Simulation summary

LAK run on LiMgP in Pnma finished: calculated bandgap = 2.41 eV [measured: LiMgP (F-43m): band gap 2.43 eV (optical)]
r²SCAN run on NaEuMo2O8 in C2/m finished: enthalpy of formation = -2.41 eV atom⁻¹
PBEsol+DMFT at 600 K with a fixed double counting run on Co2TeSe in No. 187, double counting: fixed, kelvin: 600 finished: DMFT magnetic-ion character of the band-edge states (lesser of the two edge values, 0 if there is no gap or a broad band defines it) = 0.0 %
GGA-PBE run on Ta3Co in No. 62 finished: mass density = 15.00 g cm⁻³, decomposition energy (negative if stable) = 152 meV atom⁻¹, atomisation energy per atom = 7.40 eV atom⁻¹, density of states at the Fermi energy = 0.77 per eV per atom
a study of an altermagnet's splitting in HSE06 (with r²SCAN+U's k-mesh correction) run on FeSbO4 in No. 30 (remark: from a coarse k-mesh) finished: mean altermagnetic spin-splitting energy calculated with the HSE06 hybrid functional = 0.040 eV
vdW-DF3-opt2 run on ZrPCl in No. 59 finished: mean atomic volume = 23.3 Å^3/atom
r²SCAN run on KMnInS3 in R3m finished: enthalpy of formation = -1.12 eV atom⁻¹
HSE run on LiTl2YCl6 in No. 225 finished: enthalpy of formation = -1.84 eV atom⁻¹